| Crystal | Space group | Case | Functional | Remark | Result | experiment |
|---|---|---|---|---|---|---|
| Ta3Pd | Cmmm | - | EAM (force field) | doubtful: it relaxed to a cell whose proportions differ from the given one's by over 8% | average volume per atom 17.6 Å³ per atom | - |
| triclinic ordered P$_{2}$Se$_{0.5}$S$_{0.5}$ | P$\bar{1}$ | - | rVV10 | - | G$_{H}$ 23.28 GPa; modulus of elasticity (Hill average) 54.90 GPa; largest normal-mode wavenumber at the simulation cell's Brillouin-zone center 449.5 cm⁻¹; P$_{2}$Se–P$_{2}$S mixing energy (P21/m endmembers as reference) -1.866 meV per atom; Voigt-Reuss-Hill Poisson ratio ν$_{VRH}$ 0.179 | - |
| trigonal Ge$_{5}$Si$_{2}$C | P3m1 | uniaxial strain ∥ [11$\bar{2}$0]: +0.75% | HSE06 | - | electronic density of states near the Fermi level (within about 0.2 eV) 0.046 states/eV per atom; ΔE vs. the undeformed cell 0.496 meV per atom; uniaxial normal stress (compression negative) 1.101 GPa | - |
| cubic V$_{3}$RuN (vanadium ruthenium nitride) | Pm$\bar{3}$m | - | PBEsol | - | average volume per atom 11.6 Å³ per atom | - |
| litharge (PbO) | - | - | LDA | - | calculated energy gap 0.98 eV | band gap 1.9 eV (litharge (α, tetragonal)) |
| tetragonal Rb$_{3}$TlCl$_{4}$ (rubidium thallium chloride) | I4/mmm | (100) biaxial strain, ε$_{∥}$ = +3%, ε$_{⊥}$ = 0 | BLYP | - | calculated smallest valence-to-conduction band gap at the same k-point 3.919 eV | - |
| hexagonal La2O3 | P-3m1 | -0.75% uniaxial strain along [1-100] | WC | - | calculated energy gap 3.79 eV | unstrained La2O3 (P-3m1): band gap 5.5 eV |
| tetragonal Pt$_{5}$GaP (platinum gallium phosphide) | P4/mmm | - | PBEsol | - | electronic density of states near the Fermi level (within about 0.2 eV) 0.152 states/eV per atom | - |
| rhombohedral NaRhSSe | R3m | - | PBEsol | without LO-TO splitting | maximum zone-center phonon frequency (no LO-TO splitting) 297 cm⁻¹ | - |
| orthorhombic Cd$_{2}$TlPN$_{4}$ | Pmn2$_{1}$ | - | HSE06 | - | calculated smallest valence-to-conduction band gap at the same k-point 0.881 eV; m$_{h}$* (harmonic average over directions) 1.009 m_e | - |
| BaCaH2O2At2 | Cm | - | LDA | - | average volume per atom 23.4 Å³ per atom | - |
| rhombohedral NbV$_{2}$C$_{2}$ (niobium vanadium carbide) | R$\bar{3}$m | - | vdW-DF3-opt1 | - | electronic density of states near the Fermi level (within about 0.2 eV) 0.523 states/eV per atom | - |
| orthorhombic NbH (niobium hydride) | Cccm | - | PET-OMAD-S (machine-learned potential) | - | lowest optical phonon frequency at Γ (imaginary shown as negative) 127.0 cm⁻¹ | - |
| hexagonal VFeSb (vanadium iron antimonide) | P6$_{3}$/mmc | - | PBEsol | doubtful | spin polarisation near the Fermi level 12.39 %; largest atomic spin magnetic moment 0.330 Bohr magnetons | - |
| rhombohedral IrGe (iridium germanide) | R$\bar{3}$m | - | PET-OMAD-S (machine-learned potential) | - | E$_{form}$ -0.06 eV atom⁻¹ | IrGe (Pnma): formation enthalpy -66.21 kJ/mol, or -0.3431 eV/atom (direct synthesis calorimetry) |
| cubic Pt-Pb compound PtPb$_{2}$ | Fm$\bar{3}$m | same cell size and shape as PtIn$_{2}$ | SOGGA | - | electronic density of states near the Fermi level (within about 0.2 eV) 0.394 states/eV per atom; Fermi velocity averaged over the Fermi surface 9.268 10⁵ m/s | - |
| cubic Ru-Cu-Ga compound RuCuGa$_{2}$ | Fm$\bar{3}$m | - | LDA | - | incompressibility 189 GPa | - |
| hcp Ni | P63/mmc | +1.5% shear strain between [1-100] and [11-20] | ADP (force field) | - | ΔE vs. the undeformed cell 0.589 meV per atom; shear component of the stress tensor 1.149 GPa | - |
| monoclinic Hg$_{2}$Mg$_{3}$ZnS$_{6}$ (mercury magnesium zinc sulfide) | Cm | - | HSE06 | - | mean interatomic distance between zinc and its 4 nearest neighbouring atoms 2.395 Å; mean interatomic distance between magnesium and its 4 nearest neighbouring atoms 2.461 Å | - |
| 2H-ScCuO2 | P63/mmc | -2% uniaxial strain along [0001] | PBEsol | - | lowest optical phonon frequency at Γ (imaginary shown as negative) 38.29 cm⁻¹; mean clamped-ion dielectric constant 6.099; long-wavelength index of refraction (isotropic average) 2.470; birefringence (n$_{e}$ − n$_{o}$) -0.180 | - |
| alpha-HgS | - | biaxial ε$_{∥}$ = -3%, (10$\bar{1}$0) plane | DD-r²SCANH | - | calculated energy gap 2.12 eV | unstrained HgS (P3121): band gap 2.0 eV (red form) |
| monoclinic BaOCl | C2/m | - | PBEsol+D3 | - | average volume per atom 22.8 Å³ per atom | - |
| tetragonal ordered CdS$_{0.6}$Se$_{0.4}$ | I$\bar{4}$m2 | - | Stillinger-Weber (force field) | - | average volume per atom 25.9 Å³ per atom | - |
| BaLi4As2 | R-3m | - | PBEsol | - | m$_{h}$* (harmonic average over directions) 0.378 m_e; G$_{H}$ 29.91 GPa; modulus of elasticity (Hill average) 70.88 GPa; stiffness matrix element C11 86.31 GPa; stiffness matrix element C12 15.73 GPa | - |